r²SCAN predicts that a (110) slab of CsCl-type HfCo (13.2 Å slab) (remark: not the ground state; doubtful) has a WF of 4.12 eV. r²SCAN predicts that BiVO4 (bismuth vanadate) [P4/nbm] has an atomic volume of 12.6 A^3/atom. When BiVO4 (Pbcn) is measured, the volume is 13.46 Å³/atom (diffraction). PBE0@PBE predicts that vacancy-ordered double perovskite Cs2SnCl6 [Fm-3m] has a calculated electronic band gap of 4.75 eV. Experiment gives it an optical gap of 4.4 eV (cubic vacancy-ordered perovskite, powder, optical absorption). PBE0 gives Pb substituting for Sn in SiSn [P-6m2] (25% Pb) a calculated maximum gap around the Fermi energy of 1.100 eV and a calculated occupied-unoccupied gap of 1.100 eV. revPBE predicts that a (11-20) slab of SnSi5 [P3m1] (H-terminated 7.9 Å slab) has an electron affinity (EA) of 3.37 eV. DFT-LDA predicts that tin on the gallium site in ordered In0.75Ga0.25Sb0.25P0.75 [R3m] (substitution level 1/4) has a substitution energy E_sub of 1.00 eV. GGA-PBE gives a (11-20) slab of TaW2MoN4 [P3m1] (5.7 Å slab) a D(E) averaged from about 0.2 eV below to about 0.2 eV above E_F of 0.775 states/eV per atom. GGA-PBE predicts that Cd2STe [P3m1] has a bulk modulus of 41 GPa. GGA-PBE gives ScCu2InO4 [P-3m1] (-1% biaxial strain in the (0001) plane) a calculated maximum gap around the Fermi energy of 0.806 eV and a calculated occupied-unoccupied gap of 0.806 eV. DFT-LDA gives a (100) slab of ordered K0.8Na0.2Cl [C2/m] (19.1 Å slab) (remark: doubtful: the pseudopotential, basis or grid may have caused an error) a calculated minimum vertical band gap of 4.386 eV. DFT-LDA gives Sn substituting for Al (next to 6 Ni) in PtNi2CuAl6 [P3m1] (1 in 18) a D(E) averaged from about 0.4 eV below to about 0.4 eV above E_F of 0.216 states/eV per atom. MACE-MPA-0 (machine-learned potential) predicts that oxygen on the nitrogen site (site 4 of 4) in Si2GeN4 [P21/m] (substitution level 1/16) has a substitution energy E_sub of -1.98 eV. GGA-PBEsol gives a (100) film of PdNiInSb (about 7 Å thick (on the ordered crystal's own axes), with Au for the outermost In) a mean distance to the closest neighbouring atom of 2.501 Å, a thickness between the outermost atoms of 6.229 Å and a distance from a substituent to the closest unsubstituted atom of the slab of 2.477 Å. HSE gives a (100) film of InGaAs2 (about 12 Å thick ({11-20} on the underlying hexagonal axes)) an ionization potential of 5.37 eV. GGA-PBE predicts that S substituting for P in K4ZnP2 [R-3m] (1 in 8) (remark: doubtful) has a total spin moment m_s of the cell of 0.000 Bohr magnetons and a maximum local spin moment of 0.000 Bohr magnetons. r²SCAN+rVV10 gives Fe2Si (diiron silicide) [I4/mmm] a D(E) averaged from about 0.4 eV below to about 0.4 eV above E_F of 0.690 states/eV per atom, a spin polarization around the Fermi energy of -24.64 % and a maximum local spin moment of 1.784 Bohr magnetons.